trigonal La3AuGa3Ge2 (space group #157), zinc atom occupying a gold lattice site (ZnAu), 1 in 6 | r2SCAN | lattice parameter a 7.423 angstrom | unit cell dimension c 4.388 angstrom | average distance from the dopant site to its 9 nearest neighbors 2.830 angstrom | change in cell volume per atom -0.128 %
monoclinic Li5C9PO10 (space group #8), far pair | HSE06 | lattice parameter a 12.75 angstrom | unit-cell edge length b 9.542 angstrom | unit cell dimension c 9.809 angstrom | minimum P–P separation 2.205 angstrom
ringwoodite (Mg2SiO4), palladium atom occupying a silicon lattice site (PdSi), 1 in 8 | r2SCAN | lattice parameter a 8.133 angstrom | average distance from the dopant site to its 4 nearest neighbors 1.974 angstrom | change in cell volume per atom 2.671 %
monoclinic BaO6Br2 (space group #15) | HSE06 | lattice parameter a 12.25 angstrom | unit-cell edge length b 8.351 angstrom | unit cell dimension c 8.436 angstrom [experiment: a = 13.315, b = 7.902, c = 8.58 Å (single crystal, single-crystal X-ray diffraction, on the paper's own axes)]
triclinic ordered ZnSnP1.5Sb0.5 (space group #1) | r2SCAN | lattice parameter a 5.812 angstrom | unit-cell edge length b 5.822 angstrom | unit cell dimension c 7.114 angstrom | density 4.925 g/cm³ | mean distance to the closest neighbouring atom 2.448 angstrom | average distance between P and its 4 nearest neighbours 2.470 angstrom
trigonal Zr5TiN6 (space group #164), hafnium atom occupying a titanium lattice site (HfTi), 1 in 4 | r2SCAN | lattice parameter a 3.215 angstrom | unit cell dimension c 15.73 angstrom | average distance from the dopant site to its 6 nearest neighbors 2.227 angstrom | change in cell volume per atom 0.805 %
monoclinic Ba3Zn2P4 (space group #12), gallium atom occupying a zinc lattice site (GaZn), 1 in 8 | r2SCAN | lattice parameter a 16.50 angstrom | unit-cell edge length b 4.384 angstrom | unit cell dimension c 7.067 angstrom | average distance from the dopant site to its 4 nearest neighbors 2.488 angstrom | change in cell volume per atom 0.075 %
monoclinic ZrGeO4 (space group #15), beryllium atom occupying a germanium lattice site (BeGe), 1 in 4 | HSE06 | lattice parameter a 6.825 angstrom | unit-cell edge length b 10.52 angstrom | unit cell dimension c 4.813 angstrom | average distance from the dopant site to its 4 nearest neighbors 1.694 angstrom | change in cell volume per atom -1.114 %
monoclinic LaTaO4 (space group #14) | r2SCAN | lattice parameter a 7.675 angstrom | unit-cell edge length b 5.576 angstrom | unit cell dimension c 7.818 angstrom | β angle of the conventional unit cell 101.3 ° [experiment: a = 7.701, b = 5.561 Å (monoclinic P21/c, ceramic, powder XRD, on the paper's own axes)]
rhombohedral Ti2CoNi2Si10 (space group #166) | r2SCAN | lattice parameter a 3.678 angstrom | unit cell dimension c 54.55 angstrom
orthorhombic ErSCl (space group #59) | rVV10 | lattice parameter a 4.022 angstrom | unit-cell edge length b 5.348 angstrom | unit cell dimension c 7.312 angstrom | density 4.958 g/cm³ | mean distance to the closest neighbouring atom 2.680 angstrom | mean spacing of neighbouring layers 7.312 angstrom
orthorhombic IrCo3Si2 (space group #26) | r2SCAN | lattice parameter a 3.731 angstrom | unit-cell edge length b 6.977 angstrom | unit cell dimension c 5.265 angstrom
Y5Ge3 (space group P63/mcm), Ag substituting for Ge, 1 in 12 | r2SCAN | lattice parameter a 8.509 angstrom | unit cell dimension c 6.461 angstrom | average distance from the dopant site to its 11 nearest neighbors 3.252 angstrom | change in cell volume per atom 0.781 %
Al2S3, zinc atom occupying an aluminum lattice site (ZnAl) (6-fold site) in a sheet, 1 in 8 | r2SCAN | lattice parameter a 3.579 angstrom | unit-cell edge length b 5.889 angstrom | vertical distance between the top and bottom atoms 7.219 angstrom | average distance from the dopant site to its 6 nearest neighbors 2.580 angstrom | relative change in area per atom -0.215 %
hexagonal LaIr3Pt2 (space group #191), cobalt atom occupying a platinum lattice site (CoPt), 1 in 12 | r2SCAN | lattice parameter a 5.366 angstrom | unit cell dimension c 4.322 angstrom | average distance from the dopant site to its 6 nearest neighbors 2.606 angstrom | change in cell volume per atom -0.525 %
α-NiMoO4, chromium atom occupying a nickel lattice site (CrNi) (site 2 of 2), 1 in 4 | r2SCAN | lattice parameter a 9.503 angstrom | unit-cell edge length b 8.698 angstrom | unit cell dimension c 7.697 angstrom | average distance from the dopant site to its 6 nearest neighbors 1.979 angstrom | change in cell volume per atom -0.399 %
Si2N2O (space group Cmc21), Na substituting for Si, 1 in 12 | r2SCAN | lattice parameter a 9.009 angstrom | unit-cell edge length b 5.511 angstrom | unit cell dimension c 4.863 angstrom | average distance from the dopant site to its 4 nearest neighbors 2.329 angstrom | change in cell volume per atom 1.615 %
cinnabar CdTe (space group #152), phosphorus atom occupying a cadmium lattice site (PCd), 1 in 12 | PBEsol | lattice parameter a 4.437 angstrom | unit cell dimension c 10.33 angstrom | average distance from the dopant site to its 4 nearest neighbors 2.849 angstrom | change in cell volume per atom -3.115 %
orthorhombic ordered SrZn2In0.5Al1.5 (space group #21) | r2SCAN | lattice parameter a 6.176 angstrom | unit-cell edge length b 6.182 angstrom | unit cell dimension c 11.21 angstrom
orthorhombic WO3 (space group #60), tellurium atom occupying a tungsten lattice site (TeW), 1 in 8 | HSE06 (remark: doubtful: the cells may differ in a second way, such as a distortion that only some of them made, so their differences needn't come from the stated change) | lattice parameter a 7.558 angstrom | unit-cell edge length b 7.537 angstrom | unit cell dimension c 7.514 angstrom | change in cell volume per atom -2.953 %
MgO2 (space group Pa-3), Ta substituting for Mg, 1 in 8 | r2SCAN | lattice parameter a 4.914 angstrom | average distance from the dopant site to its 6 nearest neighbors 2.030 angstrom | change in cell volume per atom 5.568 %
orthorhombic Hf2ZrN (space group #65), carbon atom occupying a nitrogen lattice site (CN), 1 in 9 | r2SCAN | lattice parameter a 4.860 angstrom | unit-cell edge length b 9.110 angstrom | unit cell dimension c 3.207 angstrom | average distance from the dopant site to its 6 nearest neighbors 2.270 angstrom | change in cell volume per atom 0.509 %
MgZr6Sn (space group P-6m2), Ta substituting for Zr (site 1 of 2), 1 in 18 | r2SCAN | lattice parameter a 6.292 angstrom | unit cell dimension c 5.154 angstrom | average distance from the dopant site to its 12 nearest neighbors 3.115 angstrom | change in cell volume per atom -1.119 %
cubic TiCo4Cu (space group #216) | r2SCAN (remark: doubtful) | lattice parameter a 6.604 angstrom